Within PET-OMat-S (machine-learned potential), NiIr2PtSi4 in Pm is found to have a lowest q = 0 optical phonon frequency ν_opt (minus sign if imaginary) of 82.15 cm-1.
Within GLLB-SC, a sheet of MgP2SnS6 (+0.8% biaxial strain in its plane) is found to have a reciprocal of the direction-averaged inverse hole effective mass of 0.928 m_0.
Within GW (G₀W₀@PBE), altaite (lead(II) telluride) is found to have a calculated band gap of 0.99 eV. Experimentally, it has a band gap of 0.19 eV (rock salt, 4 K, earlier experiment).
Within rSCAN, Ga3InSeS3 in P3m1 (uniaxially strained by -3% along [0001], zero transverse strain) is found to have a calculated band gap of 1.36 eV.